First-principles data

Na2ZnF4 (#61), Ca-for-Na substitution (Ca(Na)) by r²SCAN, against HSE06's band edges => depth of the impurity donor level below the bottom of the conduction band 1.26 eV, deepest defect energy level (above the VBM or below the CBM, whichever is closer) 1.26 eV
HfIrSi (#62) by DFT (r2SCAN) => magnetic moment per atom 0.0 μB per atom
TbCo2Si2 (#139) by DFT (r2SCAN) (remark: 4f moments left out) => magnetic moment per atom 0.0 μB per atom
RhIn (B2) at indium richness 0.55 by PBE surface energies in the Wulff construction => percentage of exposed {100} facets 0.000 %, share of the leading facets 44.8 %
LiAl(CO3)2 (#148), compare: mixture by DFT (PBEsol) => V0 (PBEsol) 8.70 Å^3/atom, formation energy calculated with the PBEsol functional -2.021 eV per atom
(Be, N) co-doped GaAs–40% GaP (10^18.7 cm⁻³ Be, 10^18 cm⁻³ N) grown at 600 °C and anion share 0.4 by VASP (PBEsol) (remark: in holes, at the solubility limit) => common logarithm of the doping limit per cubic centimetre 13.36
Sr2Ir (#164) by DFT (PBE) => cell volume per atom 39 Å^3/atom
thallium monoselenide (#225) by DFT (PBE) => volumetric mass density 8.36 g/cm^3, E_hull (compound itself excluded from the hull) 40 meV/atom, cohesive energy per atom 2.56 eV per atom, density of states at the Fermi level 0.61 per eV per atom [experiment: TlSe (tetragonal, I4/mcm): density 8.2 g/cm³]
Sr2AgO2Cl (#166) by DFT (r2SCAN) => E_f -2.3 eV per atom
RbIr2Sb2 (#139) by DFT (r2SCAN) => E_f -0.4 eV per atom
Ba2SiTe4 (#11) by hybrid DFT (HSE06) => theoretical Eg^dir 1.83 eV
BaLaAl4 (#191), temperature: 300 by PET-MAD, anharmonic (SCPH), static frequency at 300 K, on a structure that the potential relaxed and DFT didn't => static-limit frequency of the softest q = 0 optical phonon at 300 K from SCPH with a machine-learned force field 72 cm-1
H2N–Si(μ-NH)Si–H dimer unit by VASP (PBE, half hole) => ΔBE(Si 2p, right atom) 0.95 eV
Tl2AlSe2Br (100) surface (#66) by r²SCAN+rVV10 => E_surf 0.3 J/m^2
Al6C3N2 (R-3m) by DFT (r2SCAN) => cell volume per atom 11 Å^3/atom [experiment: volume 11.08 Å³/atom (diffraction)]
CsAcBe4N4 (P4/nbm), (001) surface by r²SCAN+rVV10 => E_vac − E_VBM 1.2 eV
MgIr2Se4 (#227) by DFT (r2SCAN) => E_f -0.6 eV per atom
Tl2Zn3Te4 (#21) by r²SCAN+rVV10 => cell volume per atom 29 Å^3/atom
MgCoNiSi2 (#129) by DFT (PBEsol) => E_f -0.5 eV per atom
NiPdO4 (#14) by r²SCAN+rVV10 => cell volume per atom 10 Å^3/atom
Ce(NH2)N (#11) by r²SCAN+rVV10 => E_f -0.9 eV per atom
Tb5Ni2Sb (#140) by DFT (r2SCAN) => E_f -0.6 eV per atom
YBeGe (#194) by r²SCAN+rVV10 => cell volume per atom 18 Å^3/atom
CsSiN2H (Cmcm), (100) surface by r²SCAN+rVV10 => E_surf 0.4 J/m^2